[r2SCAN+D3(BJ)] Sb4S3Se3 (P2/m), sheet, 1 layer: CBM depth below vacuum = 4.9 eV
[PBE] tin diselenide (#180), (10-11)-oriented surface, film thickness 10.1 Å (remark: doubtful: the cells may differ in a second way, such as a distortion that only some of them made, so their differences needn't come from the stated change): CBM depth below vacuum = 5.4 eV; vs observed: SnSe2 (P-3m1): electron affinity = 5.18 eV (n-type)
[PBE+D3(BJ)] rhombohedral indium monoselenide, ultrathin sheet, 2L: CBM depth below vacuum = 4.6 eV; vs observed: InSe (layered, R3m): electron affinity = 4.45 eV (few layers)
[PBEsol] Cd2PI (#156), (11-20)-oriented surface, film thickness 8.7 Å: CBM depth below vacuum = 3.9 eV
[PBEsol] silicon (#12), (001)-oriented surface, film thickness: 4.7 Å, termination: H: CBM depth below vacuum = 3.3 eV
[HSE06@PBE] ordered Sb2S1.5Te1.5 (#8), ultrathin sheet, 2L (remark: doubtful): CBM depth below vacuum = 4.4 eV
[r2SCAN+D3(BJ)-ATM] CaBiS2F (P4/nmm), sheet, 2 layers: CBM depth below vacuum = 4.2 eV
[HSE06] chalcopyrite cadmium germanium arsenide, (110)-oriented surface, film thickness 6.4 Å: CBM depth below vacuum = 4.5 eV
[HSE06] ordered Zr0.5Ti0.5O2 (#119), (100)-oriented surface, film thickness 5.8 Å: CBM depth below vacuum = 3.4 eV
[LDA] MgNSe3, ultrathin sheet: CBM depth below vacuum = 5.6 eV
[PBEsol] SnSi2Ge3 (#156), (11-20)-oriented surface, film thickness: 8.1 Å, termination: H: CBM depth below vacuum = 3.4 eV
[HSE06@PBE] alpha-quartz silica (#154), (0001)-oriented surface, film thickness 7.3 Å: CBM depth below vacuum = 4.3 eV; vs observed: SiO2 (amorphous): electron affinity = 0.9 eV (298 K)
[PBEsol] In2GaP3 (#44), (010)-oriented surface, film thickness 6.1 Å: CBM depth below vacuum = 4.5 eV
[HSE03] TlH, sheet: CBM depth below vacuum = 3.9 eV
[PBEsol] TlBiS2 (R-3m), (11-20) surface, 8.2 Å film: CBM depth below vacuum = 3.4 eV
[PW91] ordered Cd0.5Hg0.5S (#156), (11-20)-oriented surface, film thickness 8.3 Å: CBM depth below vacuum = 4.5 eV
[PBE] OsRuAs4 (#10), (110)-oriented surface, film thickness 5.3 Å: CBM depth below vacuum = 4.3 eV
[HSE06@PBE] ordered Rb0.5K0.5Cl (#123), (110)-oriented surface, film thickness 9.8 Å: CBM depth below vacuum = 1.1 eV
[PBE] rhombohedral aluminum carbide, (11-20)-oriented surface, film thickness 5.0 Å: CBM depth below vacuum = 4.3 eV
[LDA] aluminum nitride, (001)-oriented film, ca. 10 Å thick, outermost aluminum exchanged for indium: CBM depth below vacuum = 1.8 eV
[r2SCAN] Bi2InSbS2Te4, ultrathin sheet (remark: doubtful): CBM depth below vacuum = 4.4 eV
[PBEsol] Sn2SiGe3 (P3m1), (11-20) surface, 4.2 Å film, hydrogen-capped: CBM depth below vacuum = 3.2 eV
[LDA] In5As2Sb3 (I-4m2), (100) surface, 4.6 Å film: CBM depth below vacuum = 4.2 eV
[PW91] ordered ZnS0.5Se0.5 (#160), (11-20)-oriented surface, film thickness 5.8 Å: CBM depth below vacuum = 3.7 eV
[revPBE+D3(BJ)] wurtzite MgO (P63mc), (11-20) surface, 5.0 Å film: CBM depth below vacuum = 2.3 eV; vs observed: MgO (Fm-3m): electron affinity = 1 eV
[r2SCAN+rVV10] ordered In0.5Ga0.5Se0.75Te0.25 (#6), ultrathin sheet, layer count 1 (remark: doubtful): CBM depth below vacuum = 4.0 eV
[PBE+D4] ordered AlP0.5As0.5 (#156), (11-20)-oriented surface, film thickness 3.9 Å: CBM depth below vacuum = 3.8 eV
[optB86b-vdW] orthorhombic Bi2Se3 (Pnma), (100) surface, 11.7 Å film: CBM depth below vacuum = 4.5 eV
[optB88-vdW] ordered Hf0.5Zr0.5S2 (#12), ultrathin sheet, 2L: CBM depth below vacuum = 5.7 eV
[r2SCAN+rVV10] NaMoSO (#160), (11-20)-oriented surface, film thickness 6.1 Å: CBM depth below vacuum = 2.9 eV
[LDA] GaAlO3 (#148), (0001)-oriented surface, film thickness 8.9 Å: CBM depth below vacuum = 3.5 eV
[r2SCAN] theta-alumina (#12), (100)-oriented surface, film thickness 11.6 Å: CBM depth below vacuum = 1.9 eV; vs observed: Al2O3 (amorphous): electron affinity = 3 eV